Simulation summary

Q: What does r²SCAN give for In3PAs2 in Pm (Pm order with 44% unlike pairs)?
A: The theoretical E_gap is 0.4 eV.
Experimentally, In3PAs2 (alloy, F-43m) has a band gap of 0.7 eV (0 K, transmission edge and photoluminescence).

Q: What does DD-r2SCANH give for wurtzite cadmium sulfide in P6_3mc?
A: The theoretical E_gap is 2.5 eV.
Measurements on it find a band gap of 2.4 eV (greenockite).

Task: estimate the GGA-PBEsol result for W2Si3C5 in Imm2.
Answer: DOS within ~0.2 eV of EF 0.410 states/eV per atom

Task: estimate the GGA-PBEsol result for Ca2Cu3AlSn4 in P-4m2.
Answer: DOS within ~0.2 eV of EF 0.251 states/eV per atom

Task: estimate the r²SCAN result for LuFeC2 in P4/nmm (remark: doubtful).
Answer: orbital moment m_orb of the most strongly magnetic element 0.043 Bohr magnetons

Task: estimate the SCAN result for HfTi2N3 in C2/m.
Answer: DOS within ~0.4 eV of EF 0.383 states/eV per atom

Q: What does PBEsol0 give for Cs4MgCdSn2 in C2/m?
A: The theoretical smallest direct gap is 1.319 eV.

Q: What does GGA-PBEsol give for a two-dimensional crystal of In2Si2P3Br3 (remark: doubtful)?
A: The conduction band minimum below the vacuum level is 4.2 eV.

Task: estimate the GGA-PBEsol result for CaRhAs in P4_2/mmc (remark: doubtful).
Answer: reflectivity at 589 nm 55.82 %, optical constant n at 589 nm 1.204, optical extinction coefficient at a wavelength of 589 nm 2.458 and optical constant n at 193 nm 1.643

Q: What does r²SCAN give for BaSrLiRuO6 in F-43m?
A: The crystal density is 5.720 g/cm^3, the average nearest-neighbor distance is 2.085 Å, the lattice parameter a is 7.927 Å and the Li-site bond length averaged over the 6 nearest neighbours is 2.083 Å.

Q: What does HSE06 give for Rb2AgLuF6 in Fm-3m?
A: The crystal density is 4.943 g/cm^3, the average nearest-neighbor distance is 2.383 Å, the lattice parameter a is 9.138 Å and the Lu-site bond length averaged over the 6 nearest neighbours is 2.132 Å.

Q: What does rev-vdW-DF2 give for Nb4SiC5 in R3m?
A: The heat of formation is 0.4 eV atom⁻¹.

Task: estimate the PET-OMAD-S (machine-learned potential) result for Cd3Mg3S2Se4 in P3m1 (-3% uniaxial strain along [11-20], other dimensions held).
Answer: ΔE vs. the undeformed cell 5.325 meV atom⁻¹ and longitudinal stress in uniaxial tension (+) or compression (−) -2.225 GPa

Task: estimate the r²SCAN result for W3Si2 in P4/mbm ((001) biaxial strain, ε = -2%) (remark: doubtful).
Answer: ΔE vs. the undeformed cell 13.60 meV atom⁻¹

Q: What does PET-MAD-S 1.6 (machine-learned potential) give for ordered GaAs0.4Sb0.6 in R3m?
A: The heat of formation is -0.3 eV atom⁻¹.

Task: estimate the r²SCAN result for ZrMoCN in R3m.
Answer: heat of formation -0.9 eV atom⁻¹